Computed values

the strontium aluminum niobium oxide Sr2AlNbO6 in P4/mmm ((001) plane strained biaxially by -1.6%) was studied in CHGNet 0.3.0+D3(BJ) (machine-learned potential), where its strain-induced change in total energy equals 7.657 meV per atom and its average in-plane stress (tensile positive) equals -6.218 GPa.
PdPTe in Cm was studied in MACE-MPA-0 (machine-learned potential) (remark: doubtful: it relaxed to a cell whose proportions differ from the given one's by over 8%), where its minimum optical phonon frequency ω_min at the Γ point (imaginary modes negative) equals 63.09 cm⁻¹.
Within r2SCAN meta-GGA, the calcium titanium oxide CaTiO3 in Pm-3m (at the lattice parameters of CaSnO3) is found to have a me* of 0.69 m_0.
Within RPBE, zinc-blende CuCl in F-43m is found to have a mean atomic volume of 21 Å3/atom. In the lab, CuCl (F-43m) shows a volume of 19.90 Å³/atom (diffraction).